Calculations on rhombohedral Te3As4 (No. 166) with r²SCAN+D3(BJ) (remark: doubtful) yield a near-Fermi-level density of states (DOS, window half-width ≈ 0.4 eV) of 0.220 states/eV per atom.
Calculations on the (100) surface of Ta4CS5 (C2/m) (21.9 Å film) with PBEsol yield a vacuum work function of 4.2 eV.
Calculations on the (001) tetragonal ZrIr2 surface (No. 141) (slab thickness = 12.3 Å) with HSE06 yield a vacuum work function of 4.6 eV.
With HSE06, we obtain for a N_O center (next to 1 Hf and 2 V) in orthorhombic ordered V2Hf0.5Ti0.5O5 (No. 38) (sublattice concentration 1/30) a calculated largest gap near E_F of 2.171 eV, a calculated E_gap (HOMO-LUMO) of 2.171 eV, a total magnetization of the cell of 23 Bohr magnetons and a maximum spin magnetic moment on a single atom of 1.645 Bohr magnetons.
With rVV10, we obtain for a sheet of Ta2Te3 (C2/m) (2 layers) an energy of cleavage of 0.5 J/m^2.
Calculations on the (110) cubic TaCo2Ga surface (No. 225) (slab thickness = 8.3 Å) with r2SCAN (remark: doubtful) yield a vacuum work function of 4.6 eV.
Calculations on a neutral In-on-Cu antisite (site 2 of 2) in MnCu4In (P63mc) (36-atom cell) with PBEsol yield a near-Fermi-level density of states (DOS, window half-width ≈ 0.4 eV) of 0.419 states/eV per atom, a spin polarization P close to the Fermi level of -27.38 %, a total magnetization of the cell of 25.32 Bohr magnetons and a maximum spin magnetic moment on a single atom of 3.938 Bohr magnetons.
Calculations on a neutral Se_i center in tetragonal Co4AgSe8 (No. 119) (periodic cell with 26 atoms) with PBEsol yield a near-Fermi-level density of states (DOS, window half-width ≈ 0.4 eV) of 0.517 states/eV per atom.
With r2SCAN, we obtain for tetragonal MnPdAl2 (No. 123) a near-Fermi-level density of states (DOS, window half-width ≈ 0.2 eV) of 0.446 states/eV per atom, an average Fermi velocity of 5.025 10⁵ m/s, a spin polarization P close to the Fermi level of 12.76 % and a maximum spin magnetic moment on a single atom of 2.813 Bohr magnetons.
With rigid-ion Morse (force field), we obtain for α-magnesium orthogermanate a volume of 11 Å^3/atom. When Mg2GeO4 (Fd-3m) is measured, the volume is 10.01 Å³/atom (diffraction).
With LDA, we obtain for a neutral V_Al center in monoclinic Al2Si2O7 (No. 14) (periodic cell with 44 atoms) a total magnetization of the cell of 3 Bohr magnetons and a maximum spin magnetic moment on a single atom of 0.738 Bohr magnetons.
With TM, we obtain for Sn substituting for In in Y6RuIn2 (P31m) (1 in 6) (remark: doubtful: it includes the strain energy of another functional's geometry) a substitution energy E_sub of -1.0 eV.
With r2SCAN, we obtain for the (100) surface of SrIrGe3 (I4mm) (6.7 Å film) a vacuum work function of 3.9 eV.
Calculations on the (0001) trigonal Pt2Au surface (No. 164) (slab thickness = 7.0 Å) with r²SCAN+SOC (remark: doubtful) yield a near-Fermi-level density of states (DOS, window half-width ≈ 0.2 eV) of 1.023 states/eV per atom.
Calculations on orthorhombic Ba2PdZn4Ge3 (No. 21) with PBEsol yield an a-axis length of 6.258 Å, a unit-cell edge length b of 6.302 Å and a c of 10.44 Å.
Calculations on triclinic Na4MoN2S2 (No. 2) with HSE06 yield a calculated electronic band gap of 3.1 eV.